ZrNbPd2Si4 [Pm] was studied in PBEsol, where its calculated VBM–CBM gap equals 0.00 eV.
Within mBEEF, Ta₃TiW₂Pt₂ [I4mm, tetragonal] is found to have a calculated VBM–CBM gap of 0.00 eV.
CrIr₂Te₄ [C2/m, monoclinic] was studied in HSE12s, where its calculated VBM–CBM gap equals 0.00 eV.
r-BN (at 6 gigapascals) was studied in B3LYP, where its calculated VBM–CBM gap equals 5.58 eV. When BN (3-layer polytype, R3m) at ambient pressure is measured, the optical gap is 5.95 eV (8 K, micro-photoluminescence).
Within PBEsol+DMFT, Ru2RhNi2Ga5 [R-3m] (+1% uniaxial strain along [0001], other dimensions held) is found to have a calculated VBM–CBM gap of 0.00 eV.
Within HSE06, La₂NiPtO₆ [C2/m, monoclinic] (120° spiral magnetic order) is found to have a calculated VBM–CBM gap of 3.32 eV.
Within HSE06, Ba₄PtTeI₂ [P2/m, monoclinic] is found to have a calculated VBM–CBM gap of 0.00 eV.
MgZnSiAl₂ [I4mm, tetragonal] was studied in HSE06, where its calculated VBM–CBM gap equals 0.00 eV.
Within r2SCAN, SnZnSSe [P2/m] is found to have a calculated VBM–CBM gap of 0.00 eV.
Within HSE06, Pt₂NiAg₃ [C2/m, monoclinic] is found to have a calculated VBM–CBM gap of 0.00 eV.
trirutile Li₂TiF₆ (under biaxial strain of +0.8% in the (100) plane) was studied in HSE06, where its calculated VBM–CBM gap equals 6.69 eV.
Within PBEsol, BaSr₂CaMg₄Co₄Cd₈ [I4/mmm, tetragonal] is found to have a calculated VBM–CBM gap of 0.00 eV.